When Cd3P2 (P42/nmc) is measured, the band gap is 0.55 eV (tetragonal). α-Cd3P2 [P42/nmc] was studied in PBE0, where its computed energy gap equals 1.3 eV.
Experiment gives VCl3 (R-3) a band gap of 2.08 eV (film, 1 layer, 4.3 K, scanning tunnelling spectroscopy). Within HSE06 hybrid DFT, vanadium(III) chloride (VCl₃) [R-3, no. 148] is found to have a computed energy gap of 2.6 eV.
Ba1 Eu2 O5 Zn1 [Pnma, no. 62] was studied in HSEsol, where its computed energy gap equals 3.1 eV.
Within r2SCANh, orthorhombic strontium zirconate [Pnma, no. 62] (at the r2SCAN geometry) is found to have a computed energy gap of 5.2 eV.
Within vdW-DF-cx, Ta3N5 [Cmcm] is found to have a computed energy gap of 1.2 eV.
Ag1 Cs2 S4 V1 [Fddd, no. 70] (structure relaxed with r2SCAN+rVV10) was studied in QSGW, where its computed energy gap equals 3.0 eV.
In the lab, ThOTe (P4/nmm) shows an optical gap of 1.45 eV (at an unstated temperature, by optical absorption, on a single crystal). ThOTe [P4/nmm] (on the r2SCAN structure) was studied in r2SCAN0 (remark: it relaxed far from the starting structure), where its computed energy gap equals 2.4 eV.
In the lab, MnPS3 (C2/m) shows a band gap of 2.94 eV (layered MPS3 structure, 5 K, optical). manganese phosphorus trisulfide (MnPS₃) [C2/m, no. 12] was studied in r2SCAN0, where its computed energy gap equals 4.2 eV.
In experiments on AlAs (F-43m), the band gap is 2.16 eV (298 K). Within r2SCAN+D3, zinc-blende AlAs [F-43m] is found to have a computed energy gap of 1.8 eV.
Experimentally, AgAlTe2 (I-42d) has a band gap of 2.27 eV (chalcopyrite, direct). Within CAM-B3LYP, chalcopyrite silver aluminum telluride (structure relaxed with r2SCAN+rVV10) is found to have a computed energy gap of 4.6 eV.
In the lab, In2 Li2 Se6 Si1 (Cc) shows a band gap of 2.54 eV (powder). Within LAK, In2 Li2 Se6 Si1 [Cc, no. 9] (structure relaxed with r2SCAN+rVV10) is found to have a computed energy gap of 2.3 eV.
Within an optimally tuned hybrid with spin-orbit coupling, K1 Sb1 Se2 [P-1, no. 2] (structure relaxed with r2SCAN+rVV10) is found to have a computed energy gap of 2.4 eV.
Experimentally, YbAs (Fm-3m) has a band gap of 0 eV (a metal, no gap). Within PBEsol with Hubbard-I f levels, rocksalt ytterbium arsenide (at the r2SCAN geometry) is found to have a computed energy gap of 0.0 eV.
Within HSEsol, Ba1 Er2 O5 Zn1 [Pnma, no. 62] (remark: 4f levels left out) is found to have a computed energy gap of 4.7 eV.
Experimentally, K1 Sb1 (P21/c) has a band gap of 0.9 eV. Within HSE06+D3, K1 Sb1 [P2₁/c, no. 14] is found to have a computed energy gap of 1.3 eV.
Experiment gives BiI3 (R-3) a band gap of 1.67 eV. Within CAM-B3LYP, rhombohedral bismuth triiodide (structure relaxed with r2SCAN+rVV10) is found to have a computed energy gap of 5.5 eV.
Within HSE06 hybrid DFT, lithium nitrate (LiNO₃) [R-3c, no. 167] is found to have a computed energy gap of 5.2 eV.
Within r2SCAN meta-GGA, LaSbS2Br2 [P21/c] is found to have a computed energy gap of 2.5 eV.
Within r2SCANh, EuVO4 [I41/amd] (on the r2SCAN structure) is found to have a computed energy gap of 2.2 eV.
In the lab, Na1 Sb1 (P21/c) shows a band gap of 0.82 eV. Within LAK, Na1 Sb1 [P2₁/c, no. 14] (structure relaxed with r2SCAN+rVV10) is found to have a computed energy gap of 0.8 eV.
Within B3LYP, spinel cobalt(II,III) oxide is found to have a computed energy gap of 3.6 eV.
When BiMn2O5 (Pbam) is measured, the band gap is 1.2 eV (approximate value). mullite-type BiMn₂O₅ was studied in revPBE+D3 (remark: D3 may have made this false), where its computed energy gap equals 0.9 eV.
Within HSE06 hybrid DFT, Ce1 Na1 P2 Se6 [P2₁/c, no. 14] (structure relaxed with r2SCAN+rVV10) is found to have a computed energy gap of 2.9 eV.
Experimentally, In2O3 (Ia-3) has a band gap of 2.7 eV. bixbyite indium oxide [Ia-3, no. 206] was studied in HSEsol, where its computed energy gap equals 2.7 eV.
hedenbergite (CaFeSi₂O₆) was studied in vdW-DF2, where its computed energy gap equals 0.1 eV.
Experiment gives CoCr2O4 (Fd-3m) a band gap of 2.5 eV (single crystal, 10 K, optical conductivity onset from reflectivity). spinel cobalt chromite [Fd-3m, no. 227] was studied in HSE06 hybrid DFT, where its computed energy gap equals 3.9 eV.
Measurements on Tl2Hg3S4 (C2/c) find an optical gap of 2.05 eV (at an unstated temperature). Tl2Hg3S4 [C2/c] was studied in LAK, where its computed energy gap equals 2.1 eV.
In experiments on NdScO3 (Pnma), the band gap is 5.52 eV (film, ellipsometry). perovskite neodymium scandate (at the r2SCAN geometry) was studied in G0W0@r2SCAN (remark: 4f levels left out), where its computed energy gap equals 6.9 eV.
In experiments on CoP3 (Im-3), the band gap is 0.43 eV (skutterudite, 298 K). Within HISS, skutterudite cobalt triphosphide (at the r2SCAN geometry) is found to have a computed energy gap of 0.4 eV.
GdCd4O(BO3)3 [Cm] was studied in AM05, where its computed energy gap equals 2.1 eV.
Experiment gives BaS (Fm-3m) a band gap of 3.78 eV. rock-salt BaS [Fm-3m] (on the r2SCAN+rVV10 structure) was studied in PBEsol with ACBN0's U's, where its computed energy gap equals 3.5 eV.
When Ba8 S15 Sn4 (Pca21) is measured, the band gap is 2.31 eV (orthorhombic). Ba8 S15 Sn4 [Pca2₁, no. 29] (structure relaxed with r2SCAN+rVV10) was studied in r2SCAN with spin-orbit coupling, where its computed energy gap equals 2.4 eV.